First-principles data

Q: What does r2SCAN, from the optical spectrum give for Rh6MgP4 (space group P-6m2)?
A: The Drude plasma frequency is 2.69 eV.

Q: What does PBEsol, from the optical spectrum give for GaCaGe (space group P6_3/mmc) (wavelength: 555, thickness: 200)?
A: The Drude plasma frequency is 2.35 eV.

Q: What does r2SCAN, from the optical spectrum give for Sn2Fe5B (space group I4/mcm)?
A: The Drude plasma frequency is 3.58 eV.

Task: estimate the r2SCAN, from the optical spectrum result for Y2Au (space group Pnma).
Answer: Drude plasma frequency 2.49 eV

Q: What does r2SCAN, from the optical spectrum give for AlCuNi (space group P4mm)?
A: The Drude plasma frequency is 6.30 eV.

Q: What does r2SCAN, from the optical spectrum give for Pd3Zn10 (space group Cm)?
A: The Drude plasma frequency is 4.92 eV.

Q: What does r2SCAN, from the optical spectrum give for SnZr2Y (space group Cmcm)?
A: The Drude plasma frequency is 1.93 eV.

Task: estimate the r2SCAN+D4, from the optical spectrum result for monoclinic tantalum ditelluride (space group C2/m).
Answer: Drude plasma frequency 2.28 eV
Measurements on it find a plasma energy of 2.83 eV (in the basal plane, 300 K, ab-plane reflectance).

Task: estimate the r2SCAN, from the optical spectrum result for V2Mn3Al (space group P-3m1).
Answer: Drude plasma frequency 3.91 eV

Q: What does r2SCAN, from the optical spectrum give for OsTh2Br2 (space group R-3m)?
A: The Drude plasma frequency is 1.93 eV.

Task: estimate the r2SCAN, from the optical spectrum result for orthorhombic Y3Ge5.
Answer: Drude plasma frequency 2.66 eV

Task: estimate the r2SCAN+rVV10, from the optical spectrum result for Ti2VMo2 (space group R-3m).
Answer: Drude plasma frequency 4.43 eV